DFT (PBEsol) gives Rb2KFeF6 (Fm-3m, no. 225) a volume of 17 Å³ per atom. In the lab, it shows a volume of 17.44 Å³/atom (293 K, diffraction).
GFN1-xTB (tight binding) predicts that ordered Si0.5Ge0.5 (Pmna, no. 53) has a volume of 23 Å³ per atom.
DFT (PBEsol) gives CoNi7Ge4Si4 (Pm, no. 6) a volume of 12 Å³ per atom.
RPBE predicts that Pb2BiSbS6 (C2/m, no. 12) has a volume of 28 Å³ per atom.
DFT (PBE) gives TiCd (P4/nmm, no. 129) a volume of 19 Å³ per atom. When it is measured, the volume is 18.88 Å³/atom (diffraction).
rev-vdW-DF2 gives Sn4C3Ge (P3m1) (+0.75% uniaxial strain along [0001]) a volume of 19 Å³ per atom.
SevenNet-0 (machine-learned potential) gives CoAu2Cu (C2/m, no. 12) (ε_biax = +1% in the (100) plane) a volume of 15 Å³ per atom.
rev-vdW-DF2 predicts that WMoSe4 (P-6m2) has a volume of 21 Å³ per atom.
DFT (PBEsol) gives elpasolite caesium silver indium chloride a volume of 28 Å³ per atom. When Cs2AgInCl6 (Fm-3m) is measured, the volume is 28.68 Å³/atom (213 K, diffraction).
DFT (PBE) gives ordered Ta0.5Nb0.5C (P-6, no. 174) (5 GPa) a volume of 12 Å³ per atom.
DFT (PBE) gives delafossite ScAgO2 (R-3m, no. 166) a volume of 14 Å³ per atom.
DFT (PBE) predicts that chromous orthosilicate (Fddd, no. 70) ([001] axis strained uniaxially by -3%) has a volume of 11 Å³ per atom. Experimentally, unstrained Cr2SiO4 (Fddd) has a volume of 10.89 Å³/atom (diffraction).
DFT (PBE) predicts that N-phase sodium metaniobate has a volume of 12 Å³ per atom. When it is measured, the volume is 11.93 Å³/atom (84 K, diffraction).
GFN1-xTB (tight binding) gives InAl3P2As2 (Pmm2, no. 25) (ε_biax = +3% in the (010) plane) a volume of 24 Å³ per atom.
DFT-LDA predicts that KTi2CP (P4mm, no. 99) (ε_biax = -2.25% in the (110) plane) has a volume of 20 Å³ per atom.
DFT (PBEsol) gives HfTi7Si7Ge (Pm, no. 6) a volume of 15 Å³ per atom.